Calculations on Zn2PbS3 (P-3m1) with MACE-MPA-0 (machine-learned potential) yield a bulk modulus of 71 GPa.
Calculations on orthorhombic perovskite MgTiO3 (Pnma) with PBEsol yield a bulk modulus of 194 GPa. Measurements on MgTiO3 (R-3) find a bulk modulus of 161 GPa (single crystal, high-pressure single-crystal X-ray diffraction).
With PET-OMAD-S (machine-learned potential), we obtain for In3LiRh2Y3 (P-62m) a bulk modulus of 78 GPa.
With PET-OMat-S (machine-learned potential), we obtain for NbB4 (Immm) a bulk modulus of 229 GPa.